First-principles data

Within PBEsol, ZrWN (space group P3m1) (on the lattice of TiWN) is found to have a resistivity from phonons at 300 K (in the basal plane) of 14.80 μΩ cm, a resistivity from phonons at 300 K (along c) of 10.45 μΩ cm, an electron-phonon coupling constant λ of 0.421 and an electrons' mean free path at 300 K of 8.668 nm.
Within PBE+D3(BJ), α-tin is found to have a volume of 35.9 Å³ per atom. When it is measured, the volume is 34.19 Å³/atom (diffraction).